K2Na2Gd4Nb2O13 (C2/c): calculated and measured properties

### Volume
| source | value | notes |
|---|---|---|
| r2SCAN meta-GGA | 14.69 Å³/atom | calculated |
| expt. | 14.74 Å³/atom | 294 K, diffraction |